DFT results

crystal	space group	case	expt.	functional	remark	result
cubic SrTiO3	-	-1% (001) biaxial strain	unstrained SrTiO3 (Pm-3m): smallest direct gap = 3.85 eV (spectroscopic ellipsometry at room temperature)	DFT (r2SCAN)	-	computed minimum direct energy gap 2.604 eV
monoclinic Nb3WO8	P2/m, no. 10	under uniaxial strain of -2% in the [010] direction	-	PET-MAD-S 1.6 (machine-learned potential)	-	mean atomic volume 11 Å³/atom
SiGe	Imm2	-1.5% biaxial strain in the (001) plane	-	DFT (LDA)	-	mean atomic volume 21 Å³/atom
w-BN	-	+2% (10-10) biaxial strain	BN (hexagonal layered, P63/mmc): smallest direct gap = 6.36 eV (film, 300 K, photocurrent excitation spectroscopy)	GW (G₀W₀@PBE)	-	computed minimum direct energy gap 9.903 eV
orthorhombic WMo3S8	Pmm2, no. 25	+0.75% (010) biaxial strain	-	r2SCAN+D3(BJ)	-	computed E_gap 0.9 eV
Sn2Si4CGe5	P1	+3% shear strain between [001] and [010]	-	DFT (r2SCAN)	-	total energy per atom referenced to zero strain 3.377 meV per atom; shearing stress 1.703 GPa
hexagonal Ge3C	P-6m2, no. 187	-	-	GFN1-xTB (tight binding)	without LO-TO splitting	highest phonon wavenumber at q = 0 (without LO–TO splitting) 777 cm-1
orthorhombic LuGaGe	Imma, no. 74	-	-	revPBE+D3(BJ)	-	electronic density of states near the Fermi level (within about 0.2 eV) 0.399 states/eV per atom
orthorhombic YScBN3	Imm2, no. 44	-	-	DFT-PBEsol	-	electron band mass 0.44 m0
IrCo3GeSi3	R3	at 2.5 GPa	-	DFT-PBE	-	ΔV/V0 -1.144 %
rhombohedral Al3CoN	R3m, no. 160	-	-	PET-OMat-S (machine-learned potential)	without LO-TO splitting	highest phonon wavenumber at q = 0 (without LO–TO splitting) 617 cm-1
spinel CuAl2O4	-	fixed CuGa2O4 cell	-	MACE-MPA-0 (machine-learned potential)	-	B0 107 GPa
tetragonal Ba2ZrPbO6	P4/mmm, no. 123	(110) in-plane biaxial strain of +1%, no out-of-plane cell relaxation	-	HSE06@PBE	doubtful: the step to a band edge, which was taken from another method's bands, may not hold here	computed E_gap 2.5 eV
monoclinic In2GaYN4	Pm, no. 6	-	-	DFT (r2SCAN)	-	crystal density 6.128 g/cm3; ⟨dNN⟩ 2.073 Å; lattice parameter a 5.521 Å; b-axis lattice constant 3.518 Å; lattice parameter c 6.198 Å; lattice parameter β (conventional cell) 90.42 degrees
Mo3VSe8	Pmm2	-	-	PBE+D2	-	computed E_gap 0.0 eV
monoclinic ZrTa2C3	C2/m, no. 12	+0.75% (001) biaxial strain	-	DFT-PBEsol	-	computed E_gap 0.0 eV
orthorhombic Li3TaO4	Pmn2_1, no. 31	under uniaxial strain of +1% in the [001] direction	-	DFT (r2SCAN)	-	largest Li–ligand distance in the first coordination shell 2.054 Å
tetragonal BaCaTi2O6	I-42m, no. 121	-	-	DFT (r2SCAN)	-	ΔHf -3.4 eV/atom
rhombohedral Sn5Si9	R3m, no. 160	-	-	MACE-MPA-0 (machine-learned potential)	-	ΔHf 0.1 eV/atom
monoclinic PtPdSi2	Cc, no. 9	-	-	DFT-PBE	-	electronic density of states near the Fermi level (within about 0.4 eV) 0.255 states/eV per atom; ΔE relative to the P21/m configuration 3.131 meV per atom
hexagonal ZnSe	-	-2.4% (10-10) biaxial strain	-	PBEsol+D3	-	total energy per atom referenced to zero strain 8.574 meV per atom; average in-plane normal stress (+ tensile, − compressive) -2.646 GPa
hexagonal TiTaS4	P-6m2, no. 187	P = 0.5 GPa	-	rev-vdW-DF2	-	lattice parameter a 3.316 Å; lattice parameter c 11.96 Å; crystal density 5.206 g/cm3; ⟨dNN⟩ 2.455 Å; mean Ti-site bond distance (CN = 6) 2.435 Å
1T-SnSe2	P-3m1, no. 164	-	-	SevenNet-0+D3(BJ) (machine-learned potential)	without LO-TO splitting	highest phonon wavenumber at q = 0 (without LO–TO splitting) 196 cm-1
trigonal W2SSe3	P3m1, no. 156	under uniaxial strain of -0.5% in the [1-100] direction	-	PBE+D3(BJ)	-	mean atomic volume 19 Å³/atom
collapsed tetragonal CaFe2As2	-	-1.6% (110) biaxial strain	-	PET-OMat-S (machine-learned potential)	-	mean atomic volume 16 Å³/atom
InGaP2	P-4m2	on the lattice of InGaAs2	-	DFT-PBE	-	B0 35 GPa
orthorhombic AlB3N4	Imm2, no. 44	P = 2 GPa	-	GFN1-xTB (tight binding)	-	mean atomic volume 10 Å³/atom
cubic SnSi3C4	P-43m, no. 215	under uniaxial strain of -2.4% in the [111] direction	-	DFT (r2SCAN)	-	total energy per atom referenced to zero strain 9.969 meV per atom; longitudinal stress in uniaxial tension (+) or compression (−) -11.44 GPa
hexagonal WVS4	P-6m2, no. 187	(0001) in-plane biaxial strain of -3%, no out-of-plane cell relaxation	-	PBE+D3(BJ)	-	electronic density of states near the Fermi level (within about 0.2 eV) 0.378 states/eV per atom; spin polarisation near the Fermi level -17.11 %; maximum spin magnetic moment on a single atom 0.484 Bohr magnetons; total energy per atom referenced to zero strain 27.53 meV per atom; average in-plane normal stress (+ tensile, − compressive) -8.970 GPa
CsTiCl3	P63/mmc	-0.5% biaxial strain in the (0001) plane	-	PET-OMat-S (machine-learned potential)	-	total energy per atom referenced to zero strain 0.106 meV per atom; average in-plane normal stress (+ tensile, − compressive) -0.114 GPa
monoclinic GeZr2O6	C2, no. 5	-	-	DFT-PBE	-	mean atomic volume 21 Å³/atom
tetragonal WSi2	I4/mmm	-0.75% uniaxial strain along [100]	-	PET-OMAD-S (machine-learned potential)	-	frequency of the lowest Γ-point optical mode (negative values denote imaginary frequencies) 260.2 cm-1